First-principles data

Sr2ScAu3Sn4 in P-4m2; DFT (r2SCAN); states at the Fermi level: 0.34 per eV per atom
ScAgAu$_3$ in Cm; DFT (r2SCAN); field gradient Vzz (Sc): 1.17 ×10²¹ V/m²; field gradient's asymmetry (Sc): 0.86; quadrupole coupling size (Sc): 6.21 MHz; highest NQR line (Sc): 1.22 MHz; field gradient Vzz (Ag): -3.58 ×10²¹ V/m²; field gradient's asymmetry (Ag): 0.71
Mg$_3$Rh$_3$Ge in R$\bar{3}$m; DFT (r2SCAN); permittivity at 633 nm (ε1): 1.4; permittivity at 633 nm (ε2): 25
Ce2Co5B2 in P63/mmc; DFT (r2SCAN); volume: 12.2 Å³ per atom [lab value: volume 12.58 Å³/atom (diffraction)]
La$_3$Mg$_2$In in P4/mmm; DFT (r2SCAN); electrons per atom (filled shells, In 5p): 2.0; band centre from the Fermi level (filled shells, In 5p): -1.43 eV
ScFeGa$_2$ in Cmcm; DFT (r2SCAN); volume: 16.0 Å³ per atom
CaCu$_4$Al$_8$ in I4/mmm; DFT (r2SCAN); shear modulus: 74.2 GPa; Young's modulus: 180 GPa; Poisson ratio: 0.21; density: 4.32 g/cm³; hydrostatic bulk modulus: 105 GPa; universal anisotropy index: 0.01
MnRh$_5$Se$_8$ in F$\bar{4}$3m; DFT (r2SCAN); mean electron effective mass: 0.86 electron masses